Simulation summary

ordered AlP₀.₆As₀.₄ (space group R3m, no. 160)
functional: GFN1-xTB (tight binding)
remark: without LO-TO splitting
highest zone-center phonon: 426 cm-1

ZrMo₂Cr (space group P2/m, no. 10)
functional: DFT (PBE)
remark: without LO-TO splitting
highest zone-center phonon: 253 cm-1

BaBiO₂Cl (space group Cmcm, no. 63), +2% (001) biaxial strain
functional: DFT-LDA
remark: without LO-TO splitting
highest zone-center phonon: 561 cm-1

Li5AlN2Te (space group P4/mmm)
functional: PET-OMat-S (machine-learned potential)
remark: without LO-TO splitting
highest zone-center phonon: 815 cm-1

wurtzite GaP (space group P63mc), +1% uniaxial strain along [1-100]
functional: DFT (PBEsol)
remark: without LO-TO splitting
highest zone-center phonon: 365 cm-1
expt.: unstrained GaP (F-43m): highest zone-centre phonon = 364.8 cm⁻¹ (far-infrared ellipsometry)

TaNbW2S4Se4 (space group P-6m2), +1.6% biaxial strain in the (0001) plane
functional: PBE+D3(BJ)
remark: without LO-TO splitting
highest zone-center phonon: 387 cm-1

L10 PtPd, -1% (001) biaxial strain
functional: vdW-DF-C09
remark: without LO-TO splitting
highest zone-center phonon: 213 cm-1

cubic K2SiF6 (space group Fm-3m), +1% biaxial strain in the (001) plane
functional: DFT (PBE)
remark: without LO-TO splitting
highest zone-center phonon: 697 cm-1
expt.: unstrained K2SiF6 (cubic, Fm-3m): highest zone-centre phonon = 722 cm⁻¹ (powder, infrared and INS)